With PBEsol+DMFT, we obtain for VMnPd₆ (P4/mmm) a largest lasting moment of a d shell in the paramagnet of 4.066 μB and a largest instantaneous moment of a d shell of 4.143 μB.
Calculations on AsGa₃N₄ (Pmm2) with LAK (remark: doubtful: the gap is so narrow that the bands may be crossed or inverted) yield a computed band gap of 0.12 eV.
Calculations on Nb₂SnMoSe₈ (Pmm2) with rev-vdW-DF2 yield a density of states within about 0.4 eV of the Fermi level of 0.645 states/eV per atom.
Calculations on Fe₃Ni₇ (C2/m) (ε_biax = +3% in the (001) plane) with PET-OMat-S (machine-learned potential) yield a volume of 11.5 Å³ per atom.
With PBEsol, we obtain for ScNiBi₂ (P4/nmm) (P = 2 GPa) a volume of 21.1 Å³ per atom.
With PBEsol, we obtain for Zn₃CdBi (P2₁/m) a lowest optical phonon at the zone centre (negative if imaginary) of 28.21 cm⁻¹.
Experimentally, unstrained BiNbO4 (P-1) has a volume of 13.55 Å³/atom (diffraction). Calculations on bismuth orthoniobate (P1̄) (ε_biax = +1% in the (010) plane) with PBEsol yield a volume of 13.6 Å³ per atom.
Calculations on LaYbH2O4 (Pm) (-1.6% biaxial strain in the (100) plane) with PBEsol yield a volume of 11.3 Å³ per atom.
Measurements on unstrained Ti2N (P42/mnm) find a density of 4.91 g/cm³ (X-ray density). Measurements on unstrained Ti2N (β, TiO2 type, P42/mnm) find a = 4.946, c = 3.03 Å. With r2SCAN, we obtain for ε-dititanium nitride (-1.5% [001] uniaxial strain) a lattice constant a of 4.951 Å, a lattice constant c of 2.977 Å, a density of 4.995 g/cm³, a mean distance to the nearest neighbour of 2.058 Å, a shortest distance from N to its first shell of neighbours of 2.058 Å and a longest distance from N to its first shell of neighbours of 2.079 Å.
With HSE06, we obtain for Mg2Zn3Te2O3 (P1) a density of 5.217 g/cm³, a mean distance to the nearest neighbour of 2.124 Å, a lattice constant a of 5.292 Å, a lattice constant b of 6.253 Å, a lattice constant c of 6.328 Å and a mean distance from the Te site to its 4 nearest neighbours of 2.670 Å.
Calculations on MnCo₂Fe₈ (C2/m) with PBEsol yield a net moment of 2.08 μB per atom.
Calculations on NbMoS₄ (P3̄m1) with r2SCAN (remark: doubtful: it includes the strain energy of another functional's geometry) yield an energy of formation of -1.05 eV per atom.